DFT results

Formula; Space group; Functional; Volume [Å³ per atom]; experimental value
TlSbO3; P-31c; r²SCAN+rVV10; 17; TlSbO3 (P6322): volume 17.40 Å³/atom (diffraction)
PbRh; P63/mmc; r2SCAN meta-GGA; 21; PbRh (P6/mmm): volume 20.61 Å³/atom (diffraction)
Ba2NH; R-3m; r2SCAN meta-GGA; 24; volume 23.97 Å³/atom (293 K, diffraction)
BePaC; Cmcm; r2SCAN meta-GGA; 14; -
V2AlCoO8; P2; r2SCAN meta-GGA; 9; -
AgBaK; Cmcm; DFT (PBE); 49; -
W2VB4; Immm; r2SCAN meta-GGA; 9; -
ZnLiSi; F-43m; r2SCAN meta-GGA; 16; -
CdPtCa; P-62m; r2SCAN meta-GGA; 22; -
ScRbO2; I-42d; HSE06 hybrid DFT; 19; ScRbO2 (P63/mmc): volume 14.63 Å³/atom (diffraction)
Cu2SeS; P-4m2; r2SCAN meta-GGA; 19; -
RbBe2F5; C2; r2SCAN meta-GGA; 15; RbBe2F5 (P1): volume 14.31 Å³/atom (diffraction)
BeHCl; I-4m2; r2SCAN meta-GGA; 16; -
InCu2Hf2; P4/mbm; r2SCAN meta-GGA; 17; -
Sn2SeS; Pmn21; HSE06+D3; 24; -
NaBiC2O6; R-3; r2SCAN meta-GGA; 12; -
PtIrLi2; P-6m2; r²SCAN+rVV10; 13; -
NiLiAs; Pnma; r2SCAN meta-GGA; 14; -
Ga6K2Ge; P6/m; DFT (PBE); 34; -
Pt6KB4; P-3m1; r2SCAN meta-GGA; 16; -
LuRu2Si2; I4/mmm; r2SCAN meta-GGA; 16; volume 16.11 Å³/atom (diffraction)
Bi2O3; R32; r2SCAN meta-GGA; 19; Bi2O3 (P-421c): volume 16.88 Å³/atom (diffraction)
Tl2PoBr6; Fm-3m; r²SCAN+rVV10; 33; -
Ru2LaGeAs; I4mm; r2SCAN meta-GGA; 19; -